DFT results

When PdO2 (Pnnm) is calculated with r²SCAN, the formation energy is -0.45 eV per atom.
When monoclinic GaTe (C2/m) is calculated with vdW-DF3-opt2, the formation energy is -0.32 eV per atom. When GaTe (C2/m) is measured, the formation enthalpy is -78.8 kJ/mol (298 K, calorimetry).
We ran r²SCAN on Hf4AgZn (P4/mmm) and found that its formation energy is -0.15 eV per atom.
When Bi2O2Se (I4/mmm) is calculated with r2SCAN+rVV10, the formation energy is -1.11 eV per atom. Experiment gives it a formation enthalpy of -437.7 kJ/mol (298 K, temperature dependence of measured decomposition pressure).